Simulation summary

Sn (space group Pm-3n, no. 223) / PBEsol+D3(BJ) / atomic volume 25.6 Å3/atom; vs experimental value: Sn (I41/amd): volume = 27.05 Å³/atom (diffraction)
Hg3CdSTe3 (space group Amm2, no. 38) / AM05 / G_VRH 12.76 GPa / Hill-averaged Young's modulus 34.71 GPa / Poisson's ratio (Voigt–Reuss–Hill average) 0.360 / isotropic aggregate V_P 2.878 km/s / transverse elastic wave velocity in the polycrystal 1.345 km/s / Debye temperature Θ_D from the average sound velocity 140.2 K
NbLaBa2O6 (space group I4/m, no. 87), -0.8% uniaxial deformation along [100] / WC / theoretical energy band gap 3.04 eV
Zn2CdS3 (space group I-4m2, no. 119), (001) plane strained biaxially by +3% / DFT-r2SCAN / atomic volume 21.8 Å3/atom